{"compound": "CuGaO₂", "space_group": "Pna2₁", "system": "biaxially strained by -1% in the (100) plane", "method": "DFT-r2SCAN", "theoretical minimum direct energy gap [eV]": 0.334, "experiment": "unstrained CuGaO2 (Pna21): band gap 1.47 eV (powder, diffuse reflectance absorption edge)"}
{"compound": "NbRuCo₂", "space_group": "Pmm2", "method": "PET-OMat-S (machine-learned potential)", "volume per atom [Å3/atom]": 13.1}
{"compound": "ordered Sn₀.₂₅Si₀.₇₅S₂", "space_group": "C2", "system": "shear strain of +3.6% between the [010] and [001] directions", "method": "DFT-r2SCAN", "remark": "doubtful", "directional harmonic mean hole mass ⟨1/mh*⟩⁻¹ [mₑ]": 1.009}
{"compound": "YAlO₃", "space_group": "R-3", "system": "biaxially strained by +0.5% in the (0001) plane", "method": "HSE06@PBE", "theoretical minimum direct energy gap [eV]": 6.733}
{"compound": "cubic perovskite SrZrO₃", "system": "biaxially strained by +3% in the (111) plane", "method": "DFT-PBE", "cell parameter a [Å]": 4.218, "calculated density [g/cm^3]": 5.027, "mean nearest-neighbor separation [Å]": 2.274, "shortest center-to-vertex distance in the Sr coordination polyhedron [Å]": 2.932, "first-shell Sr bond distance (max.) [Å]": 3.033, "strain perpendicular to the (111) plane [%]": -2.234, "experiment": "unstrained SrZrO3 (cubic perovskite, Pm-3m): a = 4.154 Å, density 5.48 g/cm³ (pycnometry)"}
{"compound": "ordered NiGe₀.₅Si₀.₅", "space_group": "P2₁/m", "method": "RPBE", "electronic DOS in a window of about ±0.2 eV centered on the Fermi energy [states/eV per atom]": 0.333}
{"compound": "InGaAlSb₃", "space_group": "Imm2", "system": "uniaxial [001] strain of +1%", "method": "PET-MAD-S 1.6 (machine-learned potential)", "remark": "without LO-TO splitting", "highest phonon wavenumber at q = 0 (without LO–TO splitting) [1/cm]": 317}
{"compound": "Hg₂SbBr", "space_group": "P3m1", "method": "PBEsol+D3(BJ)", "electronic DOS in a window of about ±0.2 eV centered on the Fermi energy [states/eV per atom]": 0.400, "average vF [10⁵ m/s]": 6.561}
{"compound": "Cd3B2Si3C2", "space_group": "P-6m2", "method": "DFT (LDA)", "electronic DOS in a window of about ±0.2 eV centered on the Fermi energy [states/eV per atom]": 0.260}
{"compound": "rock-salt SnTe", "space_group": "Fm-3m", "method": "DFT-PBEsol", "remark": "doubtful; without LO-TO splitting", "highest phonon wavenumber at q = 0 (without LO–TO splitting) [1/cm]": 30, "experiment": "zone-centre TO phonon 3.2 meV (rock salt, 4 K)"}
{"compound": "AgBiAsI", "space_group": "Pmc21", "method": "DFT-PBEsol", "calculated density [g/cm^3]": 7.364, "mean nearest-neighbor separation [Å]": 2.672, "cell parameter a [Å]": 3.668, "length of lattice vector b [Å]": 5.310, "c [Å]": 12.01, "mean first-shell distance at the Bi site [Å]": 2.664}
{"compound": "SnSi₂Ge₃", "space_group": "I-4m2", "method": "DFT (LDA)", "modulus of rigidity (Hill average) [GPa]": 48.06, "Young's modulus (Voigt–Reuss–Hill average) [GPa]": 118.7, "elastic constant C11 [GPa]": 146.6, "elastic constant C12 [GPa]": 25.90, "elastic constant C13 [GPa]": 50.85, "elastic constant C33 [GPa]": 122.4}
{"compound": "GaAlO3", "space_group": "R3c", "system": "-1% biaxial strain in the (0001) plane", "method": "DFT-r2SCAN", "theoretical minimum direct energy gap [eV]": 5.218, "experiment": "GaAlO3 (alloy, R-3c): band gap 6.45 eV (film, XPS energy-loss onset)"}
{"compound": "ordered Sc₀.₆Ga₀.₄N", "space_group": "C2/m", "method": "MACE-MPA-0 (machine-learned potential)", "modulus of rigidity (Hill average) [GPa]": 105.3, "Young's modulus (Voigt–Reuss–Hill average) [GPa]": 268.1}
{"compound": "RuCoAl2", "space_group": "P4/mmm", "system": "P4/mmm order with 67% unlike pairs", "method": "DFT-PBE", "remark": "doubtful", "electronic DOS in a window of about ±0.4 eV centered on the Fermi energy [states/eV per atom]": 0.547}
{"compound": "TiTe2", "space_group": "Pa-3", "system": "on the lattice of HfTe2", "method": "DFT-PBEsol", "net magnetization [Bohr magnetons per atom]": 0.09}
{"compound": "MnCoAlSi", "space_group": "F-43m", "system": "[111] axis strained by +1.5%, remaining dimensions unchanged", "method": "optB88-vdW", "average vF [10⁵ m/s]": 3.232, "strain-induced change in total energy [meV atom⁻¹]": 2.607, "σ (uniaxial, tension positive) [GPa]": 4.854}
{"compound": "Si₂CO₆", "space_group": "C222", "method": "DFT-PBEsol", "calculated density [g/cm^3]": 2.600, "mean nearest-neighbor separation [Å]": 1.482, "cell parameter a [Å]": 4.900, "length of lattice vector b [Å]": 8.133, "c [Å]": 5.261, "mean distance between the carbon site and the 4 closest atoms [Å]": 1.377}
{"compound": "InGaTlSb₃", "space_group": "Imm2", "method": "PET-MAD-S 1.6 (machine-learned potential)", "formation energy per atom [eV atom⁻¹]": -0.12}
{"compound": "Pb4SSe2Te", "space_group": "Pmm2", "system": "at 1.5 GPa", "method": "DFT-HSE06", "theoretical minimum direct energy gap [eV]": 0.376}
{"compound": "BaSrTi₂O₆", "space_group": "P4/mmm", "system": "[001] axis strained by +1.6%, remaining dimensions unchanged", "method": "PET-MAD-S 1.6 (machine-learned potential)", "strain-induced change in total energy [meV atom⁻¹]": 2.839, "σ (uniaxial, tension positive) [GPa]": 4.586}
{"compound": "HfSiO₄", "space_group": "Cmmm", "system": "P = 4.5 GPa", "method": "DFT-PBEsol", "lowest Γ-point phonon frequency excluding acoustic modes (imaginary reported as negative) [1/cm]": 126.5, "orientationally averaged electronic relative permittivity εr,∞": 4.301, "experiment": "HfSiO4 (phase not stated) at ambient pressure: electronic permittivity 3.8"}
{"compound": "CuAgGeO₃", "space_group": "Pmm2", "method": "vdW-DF", "maximum local spin moment [μB]": 0.001}
{"compound": "PdNiAu₂Sn₄", "space_group": "P-3m1", "system": "biaxially strained by +1.2% in the (0001) plane", "method": "DFT-PBEsol", "cell parameter a [Å]": 4.178, "c [Å]": 10.72, "calculated density [g/cm^3]": 10.59, "mean nearest-neighbor separation [Å]": 2.661, "shortest center-to-vertex distance in the Sn coordination polyhedron [Å]": 2.653, "first-shell Sn bond distance (max.) [Å]": 2.831}